{"formula": "A-type Y2O3", "sg": "P-3m1", "xc": "DFT (PBE)", "polycrystalline shear modulus in the Voigt-Reuss-Hill approximation [GPa]": 42.87, "E_Hill [GPa]": 116.7, "c11 [GPa]": 242.3, "c12 [GPa]": 137.6, "c13 [GPa]": 92.11, "measured": "Y2O3 (Ia-3): Young's modulus = 170 GPa (ceramic); Y2O3 (cubic, Ia-3): shear modulus = 65.5 GPa (polycrystal, 298 K, resonance)"}
{"formula": "FeCo3", "sg": "No. 12", "xc": "PET-OMat-S (machine-learned potential)", "polycrystalline shear modulus in the Voigt-Reuss-Hill approximation [GPa]": 75.50, "E_Hill [GPa]": 198.1, "VRH Poisson's ratio": 0.312, "v_L (polycrystal) [km/s]": 5.630, "polycrystalline shear wave velocity [km/s]": 2.943, "θ_D from elastic constants [K]": 439.7}
{"formula": "LiAgTe", "sg": "No. 216", "xc": "MACE-MPA-0 (machine-learned potential)", "polycrystalline shear modulus in the Voigt-Reuss-Hill approximation [GPa]": 13.25, "E_Hill [GPa]": 35.43, "c11 [GPa]": 47.73, "c12 [GPa]": 30.56, "c44 [GPa]": 17.71, "VRH Poisson's ratio": 0.337}
{"formula": "PtIr7Ge7Si", "sg": "No. 8", "xc": "MACE-MPA-0 (machine-learned potential)", "polycrystalline shear modulus in the Voigt-Reuss-Hill approximation [GPa]": 70.16, "E_Hill [GPa]": 185.3, "VRH Poisson's ratio": 0.320, "v_L (polycrystal) [km/s]": 4.417, "polycrystalline shear wave velocity [km/s]": 2.271, "θ_D from elastic constants [K]": 301.4}
{"formula": "ZrSiO4", "sg": "No. 216", "xc": "DFT (PBEsol)", "polycrystalline shear modulus in the Voigt-Reuss-Hill approximation [GPa]": 19.99, "E_Hill [GPa]": 56.46, "c11 [GPa]": 125.3, "c12 [GPa]": 98.57, "c44 [GPa]": 26.20, "measured": "ZrSiO4 (zircon, I41/amd): shear modulus = 109 GPa (single crystal, 298 K, isotropic average, nonmetamict), Young's modulus = 226 GPa (ceramic, sintered product)"}
{"formula": "CdSc2O4", "sg": "No. 227", "xc": "DFT (PBE)", "polycrystalline shear modulus in the Voigt-Reuss-Hill approximation [GPa]": 56.63, "E_Hill [GPa]": 149.7, "c11 [GPa]": 189.8, "c12 [GPa]": 115.0, "c44 [GPa]": 74.83}
{"formula": "ordered Hf0.25Zr0.75N", "sg": "No. 12", "xc": "SevenNet-0 (machine-learned potential)", "polycrystalline shear modulus in the Voigt-Reuss-Hill approximation [GPa]": 98.35, "E_Hill [GPa]": 262.5, "VRH Poisson's ratio": 0.335, "v_L (polycrystal) [km/s]": 6.754, "polycrystalline shear wave velocity [km/s]": 3.366, "θ_D from elastic constants [K]": 489.1}
{"formula": "GaNbS4", "sg": "No. 166", "xc": "PET-MAD-S 1.6 (machine-learned potential)", "polycrystalline shear modulus in the Voigt-Reuss-Hill approximation [GPa]": 26.60, "E_Hill [GPa]": 72.05, "c11 [GPa]": 147.1, "c12 [GPa]": 62.56, "c13 [GPa]": 56.16, "c33 [GPa]": 108.2}
{"formula": "Li6HgCl8", "sg": "No. 225", "xc": "MACE-MPA-0 (machine-learned potential)", "polycrystalline shear modulus in the Voigt-Reuss-Hill approximation [GPa]": 17.34, "E_Hill [GPa]": 44.18, "c11 [GPa]": 49.18, "c12 [GPa]": 24.20, "c44 [GPa]": 21.61}
{"formula": "Ga2AlSb3", "sg": "No. 119", "xc": "PET-MAD-S 1.6+D3(BJ) (machine-learned potential)", "polycrystalline shear modulus in the Voigt-Reuss-Hill approximation [GPa]": 27.33, "E_Hill [GPa]": 69.71, "c11 [GPa]": 93.66, "c12 [GPa]": 21.18, "c13 [GPa]": 39.81, "c33 [GPa]": 76.31}
{"formula": "ScTi3N4", "sg": "No. 221", "xc": "GFN1-xTB (tight binding)", "polycrystalline shear modulus in the Voigt-Reuss-Hill approximation [GPa]": 84.56, "E_Hill [GPa]": 218.5, "c11 [GPa]": 291.7, "c12 [GPa]": 117.0, "c44 [GPa]": 82.75, "VRH Poisson's ratio": 0.292}
{"formula": "rock-salt SnS", "sg": "Fm-3m", "xc": "r2SCAN meta-GGA", "polycrystalline shear modulus in the Voigt-Reuss-Hill approximation [GPa]": 33.42, "E_Hill [GPa]": 84.96, "c11 [GPa]": 147.7, "c12 [GPa]": 18.96, "c44 [GPa]": 20.85, "VRH Poisson's ratio": 0.271, "measured": "SnS (Pnma): shear modulus = 23.1 GPa (at room temperature, from the speeds of sound, on a sintered polycrystal), Young's modulus = 39.6 GPa (ultrasonic pulse echo), Poisson's ratio = 0.37 (ultrasonic pulse echo)"}
{"formula": "ordered Ta0.5Nb0.5N", "sg": "No. 156", "xc": "PET-MAD-S 1.6 (machine-learned potential)", "polycrystalline shear modulus in the Voigt-Reuss-Hill approximation [GPa]": 62.94, "E_Hill [GPa]": 173.6, "c11 [GPa]": 287.6, "c12 [GPa]": 192.0, "c13 [GPa]": 166.2, "c33 [GPa]": 616.5}
{"formula": "HfMoV2S8", "sg": "No. 10", "xc": "MACE-MPA-0 (machine-learned potential)", "polycrystalline shear modulus in the Voigt-Reuss-Hill approximation [GPa]": 48.06, "E_Hill [GPa]": 117.3, "VRH Poisson's ratio": 0.220, "v_L (polycrystal) [km/s]": 5.236, "polycrystalline shear wave velocity [km/s]": 3.136, "θ_D from elastic constants [K]": 394.8}
{"formula": "YScN2", "sg": "P-4m2", "xc": "MACE-MPA-0+D3(BJ) (machine-learned potential)", "polycrystalline shear modulus in the Voigt-Reuss-Hill approximation [GPa]": 30.12, "E_Hill [GPa]": 83.67, "c11 [GPa]": 175.7, "c12 [GPa]": 86.82, "c13 [GPa]": 116.0, "c33 [GPa]": 140.8}
{"formula": "CdZrO3", "sg": "No. 161", "xc": "SevenNet-0+D3(BJ) (machine-learned potential)", "polycrystalline shear modulus in the Voigt-Reuss-Hill approximation [GPa]": 60.59, "E_Hill [GPa]": 161.6, "c11 [GPa]": 266.0, "c12 [GPa]": 145.0, "c13 [GPa]": 116.8, "c33 [GPa]": 195.4}
{"formula": "RuPdSn8", "sg": "I-4c2", "xc": "SevenNet-0 (machine-learned potential)", "polycrystalline shear modulus in the Voigt-Reuss-Hill approximation [GPa]": 10.54, "E_Hill [GPa]": 29.77, "c11 [GPa]": 80.31, "c12 [GPa]": 55.01, "c13 [GPa]": 45.83, "c33 [GPa]": 63.90}
{"formula": "ordered InAs0.5Sb0.5", "sg": "No. 115", "xc": "vdW-DF-cx", "remark": "doubtful", "polycrystalline shear modulus in the Voigt-Reuss-Hill approximation [GPa]": 20.43, "E_Hill [GPa]": 53.50, "c11 [GPa]": 76.56, "c12 [GPa]": 26.77, "c13 [GPa]": 37.07, "c33 [GPa]": 66.38}
{"formula": "TiAsCl", "sg": "No. 156", "xc": "PET-OMAD-S+D3(BJ) (machine-learned potential)", "polycrystalline shear modulus in the Voigt-Reuss-Hill approximation [GPa]": 20.96, "E_Hill [GPa]": 51.38, "c11 [GPa]": 51.86, "c12 [GPa]": 8.09, "c13 [GPa]": 25.49, "c33 [GPa]": 73.70}
{"formula": "Hf2ZrTi3N6", "sg": "No. 8", "xc": "MACE-MPA-0 (machine-learned potential)", "polycrystalline shear modulus in the Voigt-Reuss-Hill approximation [GPa]": 130.9, "E_Hill [GPa]": 336.1, "VRH Poisson's ratio": 0.284, "v_L (polycrystal) [km/s]": 7.108, "polycrystalline shear wave velocity [km/s]": 3.904, "θ_D from elastic constants [K]": 584.5}
{"formula": "PdAuSn8", "sg": "No. 21", "xc": "DFT (PBEsol)", "polycrystalline shear modulus in the Voigt-Reuss-Hill approximation [GPa]": 22.87, "E_Hill [GPa]": 61.44}
{"formula": "B20 PtAl", "sg": "No. 198", "xc": "MEAM (force field)", "polycrystalline shear modulus in the Voigt-Reuss-Hill approximation [GPa]": 73.97, "E_Hill [GPa]": 199.6, "c11 [GPa]": 360.9, "c12 [GPa]": 149.5, "c44 [GPa]": 58.05, "VRH Poisson's ratio": 0.349}
{"formula": "rhombohedral Bi", "sg": "R-3m", "xc": "PET-OMAD-S (machine-learned potential)", "polycrystalline shear modulus in the Voigt-Reuss-Hill approximation [GPa]": 14.36, "E_Hill [GPa]": 37.78, "c11 [GPa]": 61.76, "c12 [GPa]": 24.39, "c13 [GPa]": 25.72, "c33 [GPa]": 39.53, "measured": "shear modulus = 12.4 GPa (rhombohedral), Young's modulus = 31.7 GPa (298 K), C11 = 63.7 GPa (single crystal, 295 K), C12 = 24.4 GPa (single crystal, ultrasonic pulse echo), C13 = 24.5 GPa (single crystal, 300 K), C33 = 37.9 GPa (290 K, ultrasonic pulse echo overlap)"}
{"formula": "MgHgZnTe3", "sg": "No. 44", "xc": "PET-OMAD-S (machine-learned potential)", "polycrystalline shear modulus in the Voigt-Reuss-Hill approximation [GPa]": 13.79, "E_Hill [GPa]": 37.17}